When the (101) surface of NbMoB in Cmcm is calculated with r2SCAN, the surface energy γ is 3.07 J m-2. When Sr2Pt3In4 in P-62m is calculated with r2SCAN, the formation energy is -0.82 eV per atom. When Bi₂LaLi in P4/nmm is calculated with r2SCAN, the net spin moment is 0.00 Bohr magnetons per atom. We ran r2SCAN on orthorhombic nickel monosilicide in Pnma and found that its bulk modulus is 181 GPa. When it is measured, the bulk modulus is 165 GPa (powder, 300 K, synchrotron X-ray diffraction in a diamond anvil cell). When alpha-Ga2O3 in R-3c (ion: Cu, by: interstitial, directions: 1) is calculated with a search for hops corrected in HSE06 (with a learned potential, which alone relaxed some or all structures), the copper interstitial migration energy along the most favorable pathway (HSE06) is 1.883 eV. We ran r2SCAN+rVV10 on spinel zinc gallium oxide (treated as non-magnetic) and found that its theoretical density is 6.23 g/cm^3 and its cohesive energy is 4.81 eV per atom. In the lab, ZnGa2O4 (Fd-3m) shows a density of 6.1544 g/cm³. We ran r2SCAN on ilmenite-type ZnGeO3 in R-3 (remark: without LO-TO splitting) and found that its highest-frequency Γ mode without LO–TO splitting is 708 cm^-1. When Sn2O3 in R-3 is calculated with HSE06, the calculated bandgap energy is 3.54 eV. When InN₃Sc₄ (0001) in P6₃/mmc is calculated with the study of adsorption in HSE06+D4 (starting from r2SCAN's structures), the energy of adsorption of CO from the D4-corrected HSE06 hybrid functional is -3.17 eV. We ran r2SCAN on Ca₂NiO₆Te in P2₁/c and found that its bulk modulus is 151 GPa. When the (314) surface of NiAl2 in I4/mmm (no spin) is calculated with r2SCAN, the work function Φ is 4.36 eV. We ran r2SCAN on the (121) surface of BaAu3In3 in Pmmn and found that its surface energy γ is 0.66 J m-2. We ran PBEsol on Cu8Ga7SbO16 in C2/m and found that its net spin moment is 0.00 Bohr magnetons per atom. When B₂KPt₆Tl (0001) in P6/mmm is calculated with r2SCAN+rVV10, the surface energy γ is 1.28 J m-2. We ran a fit to the RPA's screening (on r2SCAN's bands) on Na₂P₂Si in Ibam and found that its inverse screening length is 1.13 Å⁻¹. When FeHf₆Pb₂ in P6̄2m is calculated with r2SCAN, the theoretical density is 13.37 g/cm^3, the ΔE vs. competing phases is -25 meV/atom, the cohesive energy is 5.54 eV per atom and the DOS at the Fermi level is 0.69 per eV per atom.